DFT results

AuVF₆ (P4₂/mcm, no. 132)
functional: PBE+U
magnetic moment: 0.00 μB per atom

PbMnCl2I2, sheet, +1.2% biaxial strain in its plane
functional: PBEsol
magnetic moment: 0.83 μB per atom

shandite-type Co₃Sn₂S₂, ferromagnetic configuration
functional: r2SCAN
magnetic moment: 0.14 μB per atom
measured: Co3Sn2S2 (shandite, R-3m): saturation moment per atom = 0.1329 μB (magnetometry)

RuCo₃GeSi₃ (R3, no. 146)
functional: PBEsol
magnetic moment: 0.11 μB per atom

Ni₂CoAl (P3m1, no. 156), under 2.5 GPa pressure
functional: BLYP
magnetic moment: 0.45 μB per atom

CoV₂RuO₆ (R3, no. 146), +2% equibiaxial strain in (0001)
functional: r2SCAN
remark: doubtful: the run may have ended in a false, metastable or unconverged electronic or spin state
magnetic moment: 0.30 μB per atom

L12 MnPd₃ (Pm3̄m, no. 221)
functional: PBE
magnetic moment: 1.15 μB per atom

NiAs-type CrSb (P63/mmc)
functional: PBE
magnetic moment: 1.50 μB per atom

EuAg₂Te₂ (Pnma, no. 62)
functional: PBE+U
magnetic moment: 0.00 μB per atom

VSnS₄ (P2/m, no. 10), +0.75% equibiaxial strain in (100)
functional: PBE+D3(BJ)
remark: not the ground state
magnetic moment: 0.00 μB per atom

NaMn3Fe2O8 (R3m)
functional: r2SCAN
magnetic moment: 0.85 μB per atom

LiNbO3-type MnTiO₃
functional: HSEsol
magnetic moment: 0.00 μB per atom

CoRu2Cu (P-6m2)
functional: r2SCAN
magnetic moment: 0.38 μB per atom

C15 ScCo₂
functional: PBE
magnetic moment: 0.59 μB per atom

EuO (Fm-3m), +1% uniaxial strain along [111]
functional: PBE
magnetic moment: 3.47 μB per atom
measured: unstrained EuO (rock-salt, Fm-3m): saturation moment per atom = 3.4 μB

Na₂NiCr₃O₈ (R3̄m, no. 166)
functional: r2SCAN
magnetic moment: 0.57 μB per atom

Cu₂CdSnO₄ (P4mm, no. 99)
functional: rVV10
remark: doubtful
magnetic moment: 0.04 μB per atom

MnFe2Co (Pmmm)
functional: WC
magnetic moment: 2.00 μB per atom

Sr₃Fe₂O₅ (Immm, no. 71)
functional: PBEsol
magnetic moment: 0.50 μB per atom

MnI₂, isolated sheet, uniaxially strained by -2% along a shortest lattice vector
functional: PBEsol
magnetic moment: 0.00 μB per atom

SrPbRu₂O₆ (Imm2, no. 44)
functional: PBE
magnetic moment: 0.36 μB per atom

HfV₄S₅Se₅ (P3m1, no. 156), under 1 GPa pressure
functional: PBE+D3(BJ)
remark: doubtful
magnetic moment: 0.22 μB per atom

MgCo₃Ge₂O₈ (P3̄m1, no. 164)
functional: r2SCAN
magnetic moment: 0.00 μB per atom

ScInV₂O₈ (P3̄m1, no. 164)
functional: PBE+U
magnetic moment: 0.00 μB per atom